DFT results

When C16H20Cl2N4O4 (C2) is measured, the volume is 9.96 Å³/atom (180 K, diffraction). According to r²SCAN+rVV10, C16H20Cl2N4O4 (C2) has a mean atomic volume of 10 Å³ per atom.

At the DFT (r2SCAN) level, Th2Fe2In (Cmmm) shows a mean Bader charge on thorium atoms of 1.30 e, a mean Bader charge on iron atoms of -0.85 e and a mean Bader charge on indium atoms of -0.90 e.

According to DFT (r2SCAN), intermetallic SrZn₄ (No. 63) has a ρλ along the worst axis of 16.9 ×10⁻¹⁶ Ω m².

According to DFT (r2SCAN), Sr2IrO5 (Pnma) has a single-crystal elastic constant C11 of 144 GPa, a single-crystal elastic constant C12 of 62.1 GPa, a single-crystal elastic constant C13 of 55.5 GPa, a single-crystal elastic constant C22 of 199 GPa, a single-crystal elastic constant C23 of 70.9 GPa and a single-crystal elastic constant C33 of 192 GPa.

At the DFT (r2SCAN) level, V3W3Al2 (Pmm2) shows a magnetization of 0.069 T and a spin polarization at the Fermi level of -25 %.

At the DFT (r2SCAN) level, Sc5Sb2 (Cmcm) shows a bulk modulus B of 73 GPa.

According to DFT (r2SCAN), CaLa4Co2 (P-1) has an average Bader volume per Ca atom of 36.4 Å3, an average Bader volume per La atom of 37.9 Å3 and an average Bader volume per Co atom of 21.3 Å3.

According to DFT (r2SCAN), ordered NaBr₀.₅Cl₀.₅O₃ (No. 4) has a calculated lowest direct bandgap of 5.33 eV.

According to r²SCAN shifted to the HSE06 gap, TlOsP₂O₈ (No. 147) has a calculated energy difference ΔE (absorption onset minus band gap) of 0.10 eV, a photon energy at which the direct absorption coefficient reaches 10 μm⁻¹ of 2.85 eV, an α_direct at λ = 589 nm of 0.00 per μm and an ideal PCE at 0.5 μm absorber thickness (direct transitions only) of 14.3 %.

According to DFT (r2SCAN), VSrK₂B₅O₁₂ (No. 4) has a single-crystal elastic constant C11 of 126 GPa, a single-crystal elastic constant C12 of 25.6 GPa, a single-crystal elastic constant C13 of 39.7 GPa, a single-crystal elastic constant C22 of 56.4 GPa, a single-crystal elastic constant C23 of 35.2 GPa and a single-crystal elastic constant C33 of 110 GPa.

At the DFT (r2SCAN) level, Co4RhIr (F-43m) shows a formation enthalpy of 0.0 eV atom⁻¹.

According to DFT (r2SCAN), K3Na2CuF9 (P21/m) has a mean atomic volume of 14 Å³ per atom.

At the DFT (r2SCAN) level, D019 Ti3Ga (P63/mmc) shows a bare conduction-electron plasma energy Ep of 2.47 eV, a lowest bare plasma energy over all polarisations of 1.95 eV, a first (lowest) plasmon energy of 16.19 eV, a solar absorptance at zero transmittance of 41 %, a luminous transmittance T_lum for a 10 nm thin film of 21 % and a width of the hyperbolic region of 0.00 eV.

At the DFT (r2SCAN) level, MgIrAl2 (Cmcm) shows an iridium 5d occupation number per atom of 8.4, a mean energy of the filled iridium 5d states measured from the Fermi level of -3.09 eV, an aluminum 3p occupation number per atom of 2.4 and a mean energy of the filled aluminum 3p states measured from the Fermi level of -3.61 eV.

At the r²SCAN+rVV10 level, AsN4S4F5 (P21/m) shows a NN N–S separation of 1.55 Å and a NN As–F separation of 1.73 Å.

According to r²SCAN+U, Rb2AcPuO6 (Fm-3m) has a NN Pu–O separation of 2.01 Å, a NN Ac–O separation of 2.47 Å and a NN Rb–O separation of 3.17 Å.